PBE predicts that the neutral point defect Be<sub>Co</sub> in CsCl-type BeCo (32-atom simulation cell) has a maximum spin magnetic moment on a single atom of 0.517 μ_B.

RPBE predicts that the neutral point defect La<sub>i</sub> in cubic lanthanum hexaboride in #221 (28-atom simulation cell) has a mean density of states in a window of roughly ±0.4 eV centred on E<sub>F</sub> of 0.223 states/eV per atom.

AM05 predicts that the α-elemental iron (111) surface (8.9 Å thin film) has a mean density of states in a window of roughly ±0.2 eV centred on E<sub>F</sub> of 1.248 states/eV per atom, a spin polarisation in the vicinity of the Fermi level of 10.52 % and a maximum spin magnetic moment on a single atom of 2.907 μ_B.

In experiments on bulk SnSe2 (CdI2 type, P-3m1), the smallest direct gap is 1.62 eV (single crystal, 300 K, forbidden direct transitions, optical absorption edge). MS2 gives a sheet of CdI2-type stannic selenide (1-layer slab) a calculated minimum vertical band gap of 1.453 eV.

r2SCAN gives the (0001) surface of Na3As-type Rb3As in P63/mmc (16.3 Å film) a valence band maximum below the vacuum level of 1.90 eV.

PBE predicts that a sheet of rhombohedral MnBiSbTe<sub>4</sub> in #160 (1-layer slab) has a maximum spin magnetic moment on a single atom of 4.255 μ_B.

PBE gives the delafossite AuAlO<sub>2</sub> (11-20) surface in #166 (7.2 Å thin film) (remark: doubtful: it includes the strain energy of another functional's geometry) a surface energy γ of 1.44 J/m2.

rev-vdW-DF2 gives a sheet of orthorhombic plumbous bromide in #62 (layer count 2) (remark: doubtful) a hole conductivity effective mass (directional harmonic mean) of 1.288 m₀.

PBE0 predicts that Nb substituting for Ti in BaTiO3 in Pmm2 (under -1% of biaxial strain in the (100) plane, 25% Nb) has a calculated HOMO-LUMO gap of 0.000 eV.

r2SCAN gives a sheet of ordered PbSe<sub>0.5</sub>S<sub>0.5</sub> a valence band maximum below the vacuum level of 4.62 eV.

Measurements on YTaO4 (P2/c) find a = 5.108 Å (powder XRD, on the paper's own axes). PBEsol predicts that M'-yttrium orthotantalate has a lattice constant a of 5.103 Å, a unit-cell edge length b of 5.418 Å and a cell length c of 5.284 Å.

LDA gives Ga4AlP4As in Cm (remark: doubtful: it includes the strain energy of another functional's geometry) a ΔE<sub>f</sub> of -0.41 eV per atom.

LDA predicts that Cl substituting for Te (site 2 of 7) in GeBi2Sb2Te7 in P3m1 (1 in 21) has a calculated maximum bandgap in the neighbourhood of the Fermi energy of 0.237 eV and a calculated HOMO-LUMO gap of 0.000 eV.

PBEsol+D3 gives a sheet of In2PBr in Pmn21 (2 layers) (remark: doubtful: the k-points may have missed a band edge, or a crossing of bands) a valence band maximum below the vacuum level of 5.43 eV.

PET-OMat-S (machine-learned potential) gives trigonal PbSiC<sub>2</sub> in #156 a volume of 14.4 Å³ per atom.

PET-OMAD-S (machine-learned potential) predicts that SnGe3Si8 in C2 has a volume of 21.6 Å³ per atom.

PBE gives Cu3Se2 in Cm a lattice constant a of 9.047 Å, a unit-cell edge length b of 9.043 Å and a cell length c of 4.377 Å.

PBE+D3(BJ) predicts that a sheet of orthorhombic ordered Zr<sub>0.5</sub>Ti<sub>0.5</sub>NCl in #25 (layer count 3) (remark: doubtful) has a conduction band minimum below the vacuum level of 5.22 eV.

r2SCAN predicts that the (110) surface of ZnSnSb2 in I-42d (9.0 Å film) has a conduction band minimum below the vacuum level of 4.49 eV.

PBE predicts that the orthorhombic MnZnPd<sub>2</sub> (110) surface in #47 (6.7 Å thin film) has a vacuum work function of 4.62 eV.

PBE+D3(BJ) predicts that a sheet of monoclinic InTeI in #14 (layer count 2) has a calculated E<sub>g</sub> of 1.83 eV.

PBEsol predicts that the (110) surface of zinc-blende CdS in F-43m (6.2 Å film) has a surface energy γ of 0.46 J/m2.

PBEsol predicts that Bi substituting for Sn (next to 6 S) in TiSn3S7Se in Cm (1 in 6) has a substitution energy E<sub>sub</sub> of 0.95 eV.

PET-OMat-S (machine-learned potential) predicts that the neutral point defect C<sub>i</sub> in orthorhombic Ti<sub>3</sub>MoAl<sub>8</sub> in #44 (supercell size: 24 atoms, reference: pure elements) has a formation energy E<sub>f</sub> of 0.12 eV.